{"formula": "cubic spinel ZIS", "experiment": "volume = 21.21 Å³/atom (diffraction)", "xc": "PBEsol+D3(BJ)", "volume [Å³ per atom]": 20.5}